Simulation summary

chalcopyrite ZnSiAs2 by HSE06 → complexity factor of the holes in HSE06 0.9, hole mass in HSE06, in the lightest direction 0.29 mₑ, hole mass in HSE06, in the heaviest direction 0.43 mₑ, least vertical distance from the holes' band to the next, near its edge, in HSE06 0.05 eV, assured complexity factor of the holes in HSE06 0.9, assured density-of-states mass of the holes in HSE06 0.34 mₑ
NiWO4 [P2/c] by r2SCAN+U+rVV10 → volume 10.6 Å³/atom; vs observed: volume 10.65 Å³/atom (diffraction)